Calculated properties

In experiments on InS (Pnnm), the volume is 23.29 Å³/atom (diffraction). When orthorhombic indium monosulfide in No. 58 is calculated with HSE06, the V/N is 25.5 Å3/atom.
When LiMgRhAl in F-43m is calculated with r2SCAN, the V/N is 14.5 Å3/atom.
When rhombohedral LaYS2 in No. 166 is calculated with r2SCAN, the theoretical density is 5.22 g/cm³, the energy relative to competing phases is -2 meV/atom, the cohesive energy is 5.84 eV/atom and the DOS at E_F is 0.48 per eV per atom.
When monoclinic Cs2VSbO6 in No. 11 is calculated with HSE06, the calculated E_g (direct) is 4.44 eV.